## CuSe (space group P63mc)
r2SCAN+D3(BJ) results
volume: 19.7 Å³/atom
measured: CuSe (P63/mmc): volume = 19.31 Å³/atom (diffraction)

## N2PbTi (space group R-3m), 15 GPa
PET-OMAD-S (machine-learned potential) results
volume: 11.8 Å³/atom

## NiSi2Ti (space group P4/mmm), (001) plane strained biaxially by +3%
r2SCAN results
volume: 13.0 Å³/atom

## YCo5 (space group P6/mmm), -1.5% biaxial strain in the (0001) plane
PBEsol results
volume: 12.9 Å³/atom
measured: unstrained YCo5 (P6/mmm): volume = 14.06 Å³/atom (diffraction)

## CoSiTi (space group Pnma)
MACE-MPA-0 (machine-learned potential) results
volume: 13.1 Å³/atom

## Fe2PdPt (space group P4/mmm), in the ferromagnetic phase
PBE results
volume: 13.9 Å³/atom

## Mn2NdSi2 (space group I4/mmm)
PET-OMat-S (machine-learned potential) results
volume: 16.5 Å³/atom
measured: volume = 17.17 Å³/atom (diffraction)

## InSbTi6 (space group P-6m2), 7.5 GPa
r2SCAN results
volume: 16.9 Å³/atom

## CdHf2MgO6 (space group Pmn21)
PBEsol results
volume: 11.7 Å³/atom

## Fe9Ni (space group P-6m2)
PBEsol results
volume: 9.9 Å³/atom

## fluorite-type CoSi2 (space group Fm-3m)
GFN1-xTB (tight binding) results
volume: 13.7 Å³/atom
measured: volume = 12.87 Å³/atom (diffraction)

## O4VW (space group Cmmm)
RPBE results
volume: 11.1 Å³/atom

## CdPb5Te6 (space group C2/m), +1.5% uniaxial strain parallel to [010]
PBE results
volume: 34.4 Å³/atom

## ordered PbS0.25Se0.75 (space group I4/mmm), +2.25% uniaxial strain parallel to [001]
PET-OMAD-S (machine-learned potential) results
volume: 28.3 Å³/atom

## Ru2GeSi (space group P21/m)
MACE-MPA-0 (machine-learned potential) results
volume: 14.4 Å³/atom

## Li (space group Im-3m)
PET-OMAD-S (machine-learned potential) results
volume: 20.2 Å³/atom
measured: volume = 21.61 Å³/atom (293 K, diffraction)

## ZrCuInBi (space group P4/nmm)
PBE results
volume: 21.4 Å³/atom

## NbO10TaV2 (space group Pm), +2% uniaxial strain parallel to [010]
PBE results
volume: 13.5 Å³/atom

## PbSSeZn (space group P3m1), 2 GPa
PBE results
volume: 27.6 Å³/atom

## O4TiV (space group I-4m2)
PBE results
volume: 11.3 Å³/atom

## spinel Cr2FeS4 (space group Fd-3m), 10 GPa
PET-OMat-S (machine-learned potential) results
volume: 15.4 Å³/atom
measured: Cr2FeS4 (Fd-3m) at ambient pressure: volume = 17.85 Å³/atom (diffraction)

## CoMo2S4 (space group C2/m), (010) plane strained biaxially by -2.25%
PBE results
volume: 14.8 Å³/atom
measured: unstrained CoMo2S4 (C2/m): volume = 15.82 Å³/atom (diffraction)

## Bi2O2Te (space group R3m), 4 GPa
rev-vdW-DF2 results
volume: 20.0 Å³/atom

## B3 HfN
PET-OMAD-S (machine-learned potential) results
volume: 14.4 Å³/atom
measured: HfN (Fm-3m): volume = 11.53 Å³/atom (diffraction)

## Hg4CBr4 (space group I4/mmm)
PET-OMat-S (machine-learned potential) results
volume: 23.3 Å³/atom

## CsLaMoO5 (space group P4/nmm), at 3 GPa
PET-MAD-S 1.6 (machine-learned potential) results
volume: 17.5 Å³/atom

## Si2Sr (space group I4/mmm)
optB88-vdW results
volume: 28.6 Å³/atom
measured: Si2Sr (P4332): volume = 23.26 Å³/atom (diffraction)

## GeSi2N4 (space group Pm), at 15 GPa
PBEsol results
volume: 10.5 Å³/atom

## ReTe4W (space group P-6m2)
optB88-vdW results
volume: 27.1 Å³/atom

## antiperovskite Cr3GaN
PBE results
volume: 11.2 Å³/atom

## Co3FeMnNi3 (space group P4mm), (001) plane strained biaxially by +0.75%
MEAM (force field) results
volume: 11.3 Å³/atom

## HfO4Si (space group R-3m)
SevenNet-l3i5 (machine-learned potential) results
volume: 23.3 Å³/atom
measured: HfO4Si (I41/amd): volume = 10.73 Å³/atom (diffraction)